C6H6 (Pbca): calculated and measured properties

Volume: calculated: r2SCAN+rVV10 9.22 Å³/atom; r2SCAN+D3(BJ) 9.261 Å³/atom; HSE06+D3(BJ) 9.52 Å³/atom; rVV10 9.308 Å³/atom | lab: 10.30 Å³/atom (150 K, diffraction)
Band gap: calculated: MVS 4.98 eV; r2SCAN+rVV10 4.61 eV; LDA 4.27 eV; rVV10 4.20 eV; non-SCC DFTB+LJ (tight binding) 5.46 eV; HSE06+D3(BJ) 5.47 eV; MN12-SX 5.22 eV; HSE06 5.37 eV; r2SCAN+D3(BJ) 4.65 eV | lab: 8.0 eV (upper end of the quoted range of measured gaps); 4.7 eV (optical gap, lowest singlet exciton); 7.6 eV (lower end of the quoted range of measured gaps)